Computed values

Within PBE, tetragonal GaIn₄As₅ (space group No. 119) is found to have a volume of 28.4 Å³/atom.
hexagonal La2O3 (space group P-3m1) (-0.8% biaxial strain in the (0001) plane) was studied in PBEsol, where its volume equals 15.9 Å³/atom. Experimentally, unstrained La2O3 (Ia-3) has a volume of 18.62 Å³/atom (diffraction).
Re2Al (space group I4/mmm) (on the lattice of Au2Al) was studied in MS2, where its density of states within about 0.2 eV of the Fermi level equals 0.591 states/eV per atom and its mean Fermi velocity equals 4.904 10⁵ m/s.
Within PBE, tetragonal AlInP₂ (space group No. 115) is found to have a hole mass (harmonic mean over directions) of 0.244 m_e.
Mg6AuAg (space group P4/mmm) was studied in PET-OMat-S (machine-learned potential), where its lowest optical phonon at the zone centre (negative if imaginary) equals 54.96 cm⁻¹.
Within r2SCAN+D3(BJ), monoclinic AlPO₄ (space group No. 4) (+1.5% biaxial strain in the (010) plane) is found to have a calculated band gap of 6.06 eV. In the lab, unstrained AlPO4 (phase not stated) shows an optical gap of 8.1 eV.
Within PBEsol, orthorhombic NiPtCoW (space group No. 47) is found to have a density of states within about 0.2 eV of the Fermi level of 1.317 states/eV per atom.
w-BN (+2% biaxial strain in the (11-20) plane) was studied in PET-OMat-S (machine-learned potential), where its volume equals 6.2 Å³/atom. Experiment gives unstrained BN (F-43m) a volume of 5.91 Å³/atom (diffraction).
orthorhombic Cd₄NiNd (space group No. 63) was studied in PBE, where its volume equals 22.4 Å³/atom.
Within r2SCAN, stannite ZnCu₂GeTe₄ (+2% biaxial strain in the (100) plane) is found to have a volume of 27.7 Å³/atom.
trigonal GaIn₃Se₂S₂ (space group No. 156) (-1.5% biaxial strain in the (0001) plane) was studied in PBE+D3(BJ), where its hole mass (harmonic mean over directions) equals 0.267 m_e, its energy relative to the unstrained cell equals 3.602 meV/atom and its mean in-plane stress, positive in tension equals -1.432 GPa.
FePtNi6 (space group P4/mmm) (+1% uniaxial strain along [100]) was studied in MACE-MPA-0 (machine-learned potential), where its energy relative to the unstrained cell equals 0.577 meV/atom and its uniaxial stress, positive in tension equals 1.601 GPa.
Within rev-vdW-DF2, rhombohedral Sc₄C₂Ge (space group No. 160) is found to have a volume of 18.5 Å³/atom.
Within PET-OMAD-S (machine-learned potential), Au2O3 (space group Fdd2) is found to have a bulk modulus of 95 GPa.
monoclinic SnSiO₄ (space group No. 3) (+2% uniaxial strain along [010]) was studied in PBEsol+D3, where its calculated band gap equals 2.13 eV.
trigonal Sn₂MgSr₂BaO₈ (space group No. 164) was studied in r2SCAN, where its lowest optical phonon at the zone centre (negative if imaginary) equals -136.9 cm⁻¹.